Calculated properties

MgCu4Sb in F-43m; DFT (r2SCAN); crystallographic density D$_{x}$ 7.58 g/cm^3; decomposition energy ΔE$_{d}$ (compound minus competing phases) 122 meV atom⁻¹; E$_{coh}$ 3.35 eV atom⁻¹; DOS at the Fermi level 0.33 per eV per atom
ZrNb5C6 in C2/m; DFT (r2SCAN); crystallographic density D$_{x}$ 7.55 g/cm^3; decomposition energy ΔE$_{d}$ (compound minus competing phases) 9 meV atom⁻¹; E$_{coh}$ 7.66 eV atom⁻¹; DOS at the Fermi level 0.34 per eV per atom
AlBPN in #160; DFT (r2SCAN); shear modulus μ 128 GPa; elastic modulus 310 GPa
GaNbO3 in Cm; DFT (r2SCAN); formation energy from the elements -2.35 eV atom⁻¹
TaFe$_{4}$Si in #36; DFT (r2SCAN); volume 12.6 Å3/atom
SrFe5P3 in Cmcm, (100) surface; DFT (r2SCAN); specific surface energy 1.44 J/m²
Ti3Mo in Pm-3n; DFT (r2SCAN); volume 16.7 Å3/atom
ZrNb$_{2}$Fe$_{5}$ in #160, element: Nb; DFT (r2SCAN); mean screening shift of the Nb 3d5/2 core level -0.25 eV
Ba2Mg3O5 in Immm; DFT (r2SCAN); crystallographic density D$_{x}$ 4.82 g/cm^3; decomposition energy ΔE$_{d}$ (compound minus competing phases) 70 meV atom⁻¹; E$_{coh}$ 5.16 eV atom⁻¹
NbFeGe in #129; DFT (r2SCAN); volume 14.9 Å3/atom
Ta$_{3}$N$_{5}$ (tantalum(V) nitride) in #12, spin polarisation off; DFT (r2SCAN); volume 12.9 Å3/atom [measured: Ta3N5 (Cmcm): volume 12.73 Å³/atom (diffraction)]
NaRaP in Pnma, (102) surface; DFT (r2SCAN); specific surface energy 0.54 J/m²